Calculated properties

With HSE06, we obtain for Cu2ZnSnSe3S in Cm, no. 8 a volume of 22.6 A^3/atom.

With HSE06, we obtain for BaSnZnSb2 in Cmc2_1, no. 36 (under 2 GPa pressure) a computed energy band gap of 0.00 eV.

Calculations on SrZrPd2 in P4/mmm, no. 123 ((001) biaxial strain, ε = -0.5%) with HSE06 (remark: without LO-TO splitting) yield a highest Γ-point phonon frequency of 176 cm^-1.

Calculations on K2TlAsI6 in R3, no. 146 with SevenNet-l3i5 (machine-learned potential) yield a K0 of 5 GPa.

Calculations on antifluorite Li2Te ((001) biaxial strain, ε = -1.5%) with SevenNet-0 (machine-learned potential) yield a volume of 22.5 A^3/atom. Experiment gives unstrained Li2Te (Fm-3m) a volume of 22.93 Å³/atom (diffraction).

Calculations on PdAu3 in I4/mmm, no. 139 with LDA yield a N(E) within ~0.2 eV of EF of 0.324 states/eV per atom.

With SevenNet-0 (machine-learned potential), we obtain for Ga2Al3O8 in C2/m, no. 12 (remark: without LO-TO splitting) a highest Γ-point phonon frequency of 713 cm^-1.

With LDA (VWN), we obtain for SrAg2S2 in P-3m1, no. 164 a harmonic mean of the directional hole effective masses of 0.293 m₀.

With PBEsol, we obtain for Sc4HfTiIn6 in I4/mmm (remark: doubtful: two programs disagree under PBEsol) a N(E) within ~0.4 eV of EF of 0.766 states/eV per atom.

Calculations on W2SO5 in P4mm (+1.5% biaxial strain in the (110) plane, other dimensions held) with r2SCAN+rVV10 (remark: doubtful: it relaxed to a cell whose proportions differ from the given one's by over 8%) yield an elastic strain energy of 5.360 meV/atom and a mean in-plane stress σ∥ (positive = tensile) of 3.169 GPa.

With SevenNet-l3i5 (machine-learned potential), we obtain for Ti3Ir2PdGaAl2 in Amm2, no. 38 a VRH shear modulus G of 38.92 GPa, a polycrystalline Young's modulus (Hill) of 107.7 GPa, a Poisson's ratio (Voigt–Reuss–Hill average) of 0.384, a longitudinal acoustic velocity (polycrystalline average) of 4.758 km/s, a polycrystalline transverse sound velocity of 2.065 km/s and a θD^el of 279.6 K.

Calculations on BaCaCdSb2 in Cmc21 with PET-MAD-S 1.6 (machine-learned potential) yield a ΔEf of -1.08 eV atom⁻¹.

Calculations on V4AgCuC2 in P-6m2, no. 187 with SCAN (remark: doubtful: it includes the strain energy of another functional's geometry) yield a ΔEf of -0.27 eV atom⁻¹.

With SevenNet-0 (machine-learned potential), we obtain for CaGa2SiP3N in Cm, no. 8 a volume of 18.9 A^3/atom.

With r2SCAN, we obtain for CdAs2 in I4122 (-2.25% uniaxial strain along [110], other dimensions held) (remark: without LO-TO splitting) a highest Γ-point phonon frequency of 259 cm^-1.

Calculations on CaMg2P2 in P-3m1, no. 164 (ε_[0001] = -3.6%, uniaxial) with PBEsol (remark: without LO-TO splitting) yield a highest Γ-point phonon frequency of 325 cm^-1.

Calculations on KGaS2 in I4/mcm, no. 140 with HSE06+BSE yield a refractive index n at 589 nm with electron-hole interaction of 2.376.

Calculations on layered perovskite Rb2MgF4 (+3% [100] uniaxial strain, lateral dimensions fixed) with PBEsol yield a softest optical mode frequency at q = 0 (negative if unstable) of 76.00 cm^-1.

Calculations on Li2TlGaSe4 in I-4, no. 82 with PBEsol yield a harmonic mean of the directional hole effective masses of 0.508 m₀, a VRH shear modulus G of 13.92 GPa, a polycrystalline Young's modulus (Hill) of 36.75 GPa, a stiffness matrix element C11 of 43.99 GPa and a stiffness matrix element C12 of 25.39 GPa.

Calculations on Pb3HgSe2Te2 in R-3m with r2SCAN+rVV10 yield a volume of 29.8 A^3/atom.

Calculations on SrTiN2 in I-42d, no. 122 with WC yield a harmonic mean of the directional hole effective masses of 1.236 m₀.

With PET-OMAD-S (machine-learned potential), we obtain for Ga2B3P5 in Imm2, no. 44 a K0 of 121 GPa.

Calculations on HP-clinoenstatite MgSiO3 ((001) biaxial strain, ε = -2.25%) with SCAN0 yield a computed energy band gap of 7.89 eV. In experiments on unstrained MgSiO3 (enstatite, Pbca), the band gap is 8.8 eV (300 K, normal-incidence specular reflectance).

Calculations on Ti4GeC2Sb in P-6m2, no. 187 with PET-OMAD-S (machine-learned potential) yield a volume of 13.7 A^3/atom.

Calculations on IrNiSi2 in Pmn2_1, no. 31 with HISS yield a N(E) within ~0.2 eV of EF of 0.105 states/eV per atom.

Calculations on Ta2VN3 in Ima2 with r2SCAN yield a ΔEf of -1.26 eV atom⁻¹.

Calculations on CdZn4Se5 in R3m, no. 160 ((0001) biaxial strain, ε = -0.75%) with HSE06 yield a softest optical mode frequency at q = 0 (negative if unstable) of 31.90 cm^-1.

With r2SCAN, we obtain for La4O in Pm-3m, no. 221 a unit cell dimension a of 5.199 Å, a theoretical density of 6.755 g cm⁻³, a mean distance to the closest neighbouring atom of 2.815 Å and an average bond length from La to its 2 closest atoms of 2.869 Å.

With Stillinger-Weber (force field), we obtain for Zn3SeTe2 in Imm2, no. 44 a softest optical mode frequency at q = 0 (negative if unstable) of 76.48 cm^-1.

Calculations on Sm2ZnAl in P4/mmm, no. 123 with HSE06 yield a computed energy band gap of 0.00 eV.

With r2SCAN, we obtain for ZrSi2C3 in Imm2, no. 44 a volume of 12.1 A^3/atom.

Calculations on Co2VSi2 in I4/mmm with HSE12s yield a volume of 11.8 A^3/atom.